First-principles data

At the HISS level, tetragonal GaRh2Ta (I4/mmm) (at the lattice parameters of HfRh2Ga) shows a computed Eg of 0.00 eV. According to HSE06, Co3CuN (Pm-3m) has a computed Eg of 0.00 eV. According to N12-SX, rhombohedral ZrCdN2 (R-3m) has a computed Eg of 2.75 eV. At the B3PW91 level, LuCuO2 (R-3m) (+1% biaxial strain in the (10-10) plane) shows a computed Eg of 4.12 eV. At the LDA level, Y3GaN (Pm-3m) (+1.6% uniaxial strain along [001]) shows a computed Eg of 0.00 eV. At the HSE06 level, trigonal CdMgS2 (P3m1) shows a computed Eg of 2.87 eV. According to HSE06, tetragonal KHCl2 (I4/mcm) (at the lattice parameters of KHBr2) has a computed Eg of 6.39 eV. According to HSE06, trigonal SnPb2S2Te (P-3m1) (4 GPa) has a computed Eg of 0.30 eV. At the PBEsol level, rhombohedral Au3In2P5 (R3m) shows a computed Eg of 0.00 eV. Experimentally, unstrained GaCoMn2 (F-43m) has a band gap of 0 eV (metallic, no gap). According to rSCAN, cubic GaCoMn2 (F-43m) (+3.6% (001) biaxial strain) has a computed Eg of 0.00 eV. According to PBEsol, monoclinic CdAg2SiSeTe3 (Cm) has a computed Eg of 0.25 eV. At the GLLB-SC level, tetragonal HgRb2O2 (I4/mmm) shows a computed Eg of 4.68 eV. At the HSE12s level, GeSi5 (I-4m2) (-1% uniaxial strain along [110]) shows a computed Eg of 0.94 eV. At the PBEsol level, BaCaCdSe3 (Cmcm) shows a computed Eg of 1.77 eV. In the lab, unstrained W (β, Pm-3n) shows a band gap of 0 eV (a metal, no gap). According to r2SCAN, cubic W (tungsten) (Pm-3n) (+1.5% (001) biaxial strain) has a computed Eg of 0.00 eV. At the HSEsol level, Hg2CuTi-type CoTi2Si (at the lattice parameters of Ti2CoGa) (remark: doubtful) shows a computed Eg of 0.58 eV. At the HSE12s level, orthorhombic TiHfCSi (Pmn2_1) shows a computed Eg of 0.00 eV. According to MS1, tetragonal TlKH2Br4 (I422) has a computed Eg of 4.18 eV. According to r2SCAN, hexagonal Al5NiSc3 (P-62m) (at the lattice parameters of La3NiAl5) has a computed Eg of 0.00 eV. According to PBEsol, GeSi3 (P3m1) has a computed Eg of 0.22 eV. According to TASK, C2H2O4 (P21/c) has a computed Eg of 4.06 eV. According to HSE06, orthorhombic Ga2In3P3As2 (Imm2) (+2% biaxial strain in (001), no Poisson relaxation) has a computed Eg of 0.91 eV. In experiments on unstrained Lu4Ba3O9 (R3), the band gap is 5.64 eV (powder, diffuse reflectance). According to HISS+SOC, rhombohedral Lu4Ba3O9 (R3) ([1-100]–[0001] shear strain: +0.75%) has a computed Eg of 5.69 eV. At the TASK level, CsRbKSb (F-43m) shows a computed Eg of 2.92 eV.